| crystal | space group | system | measured | method | remark | calculated energy band gap [eV] |
|---|---|---|---|---|---|---|
| Ga$_{3}$N$_{2}$As | No. 119 | - | - | SCAN | - | 0.0 |
| Ga$_{2}$PAs | No. 156 | - | Ga2PAs (alloy, F-43m): band gap = 2.0 eV (300 K) | GW (G0W0 from PBE) | - | 1.4 |
| Te$_{2}$GeO$_{6}$ | No. 14 | uniaxial [001] strain of +1% | - | PBE0@PBE | - | 5.9 |
| simple cubic tin | - | external pressure of 0.5 GPa | Sn (α, Fd-3m) at ambient pressure: band gap = 0.0 eV (300 K) | PBE | - | 0.0 |
| LiBSe2 | Cm | at 20 GPa | - | PBE0 | - | 0.0 |
| AuCu$_{5}$I$_{6}$ | No. 156 | - | - | GFN1-xTB (tight binding) | - | 1.9 |
| BiSbO4 | Cmmm | - | - | HSE06@PBE | - | 1.9 |
| InBSCl$_{4}$ | No. 216 | - | - | PBE | - | 0.0 |
| In3PSb2 | Imm2 | - | - | PBEsol | - | 0.0 |
| InAlSb$_{2}$ | No. 216 | - | - | PBE+D3(BJ) | - | 0.5 |
| MgZnSn$_{2}$O$_{6}$ | No. 146 | +2% biaxial strain parallel to (0001) | - | HSE06@PBE | - | 3.5 |
| GaAl$_{3}$N$_{4}$ | No. 156 | uniaxial [0001] strain of +1.6% | Al0.75Ga0.25N (alloy, wurtzite, P63mc): band gap = 5.25 eV (film, 300 K, deep-UV photoluminescence) | PBE0 | - | 5.4 |
| GeSi$_{2}$O$_{6}$ | No. 21 | -0.75% biaxial strain parallel to (001) | - | HSE06 | - | 6.6 |
| NbMo$_{2}$TaS$_{8}$ | No. 187 | - | - | LDA | - | 0.0 |
| Zr2CS2 | I4/mmm | - | - | HSE06 | - | 0.0 |
| vacancy-ordered double perovskite rubidium hexabromostannate | No. 225 | (110) plane strained biaxially by +1%, remaining dimensions unchanged | - | HSE06@PBE | - | 2.3 |
| Al$_{6}$P$_{5}$As | No. 6 | - | - | rSCAN | - | 1.7 |
| GeSi$_{2}$C$_{3}$ | No. 156 | at the lattice parameters of PbSi$_{2}$C$_{3}$ | - | revTPSS | - | 1.3 |
| MgCd$_{2}$ZnO$_{4}$ | No. 38 | (001) plane strained biaxially by -3.6%, remaining dimensions unchanged | - | PBEsol | - | 0.4 |
| BeGeS$_{3}$ | No. 160 | -1.6% biaxial strain parallel to (0001) | - | PBE+D3(BJ) | - | 0.6 |
| Zr$_{4}$SSe$_{7}$ | - | 2D form, biaxial in-plane strain ε = -1.5% | - | HSE06@PBE | - | 1.2 |
| GaAlPBi | No. 25 | at the lattice parameters of GaAlPSb | - | PBEsol | - | 0.0 |
| Ge$_{2}$SbAsTe$_{5}$ | No. 156 | uniaxial [1-100] strain of -0.8% | - | HSE06@PBE | doubtful: the step to a band edge, which was taken from another method's bands, may not hold here | 0.3 |
| delafossite LuAgO$_{2}$ | No. 166 | external pressure of 1.5 GPa | - | PBEsol | - | 2.2 |
| delta-niobium mononitride | - | external pressure of 7.5 GPa | NbN (Fm-3m) at ambient pressure: band gap = 0 eV (a metal, no gap) | WC | - | 0.0 |
| silicon dioxide (SiO$_{2}$) | No. 5 | external pressure of 5 GPa | SiO2 (phase not stated) at ambient pressure: band gap = 9.0 eV (300 K) | HSE06@PBE | - | 7.7 |
| KRu4O8 | I4/m | +1% uniaxial strain along [001] | - | PBEsol | - | 0.0 |
| Cd2SeTe | P3m1 | - | - | LDA | doubtful: the gap is so narrow that the bands may be crossed or inverted | 0.1 |
| CdSn$_{4}$S$_{2}$Te$_{3}$ | No. 107 | at the lattice parameters of PbSn$_{4}$S$_{2}$Te$_{3}$ | - | HSEsol | - | 0.0 |
| L12 PdCu3 | Pm-3m | started as P4/mmm (form 2) | PdCu3 (Fm-3m): band gap = 0 eV (a metal, no gap) | LDA | - | 0.0 |
| cinnabar-type HgSe | P3221 | - | HgSe (F-43m): band gap = 0.0 eV (zero-gap material) | PBE0@PBE | - | 2.2 |
| Ni$_{8}$Ge$_{5}$Si$_{3}$ | No. 6 | - | - | r²SCAN | - | 0.0 |